r²SCAN gives rhombohedral ordered AlAs0.25Sb0.75 (R3m) (biaxially strained by +3% in the (0001) plane) an effective mass of electrons of 0.12 m_e.
MACE-MPA-0 (machine-learned potential) gives cubic platinum disulfide (PtS2) (Pa-3) (remark: doubtful: it includes the strain energy of another functional's geometry) an E_form of -0.07 eV atom⁻¹. In the lab, PtS2 (P-3m1) shows a formation enthalpy of -108.8 kJ/mol.
PET-OMat-S (machine-learned potential) predicts that GeInGaSe4 (I-4m2) has an atomic volume of 24.2 A^3/atom.
r²SCAN predicts that tetragonal NiRu (P4/mmm) (at the lattice parameters of NiFe) has an electronic density of states near the Fermi level (within about 0.2 eV) of 1.042 states/eV per atom, a ⟨vF⟩ of 4.727 10⁵ m/s and a largest single-site spin moment (m_max) of 0.000 μ_B.
GGA-PBEsol gives monoclinic Ni3Al4 (C2/m) an E_form of -0.41 eV atom⁻¹.
PBE+D3(BJ) gives trigonal selenium (Se) (P3121) a calculated bandgap of 0.43 eV. Measurements on Se (P3121) find a band gap of 1.8 eV (hexagonal selenium, quoted experimental value).
GGA-PBE gives spinel manganese thiochromite (remark: not the ground state; doubtful) a calculated bandgap of 0.37 eV.
PW91 gives orthorhombic Ga4NPAs2 (Amm2) (Imm2 ordered phase, 50% dissimilar pairs) (remark: doubtful: it includes the strain energy of another functional's geometry) an energy relative to the Amm2 ordering of 0.032 meV/atom.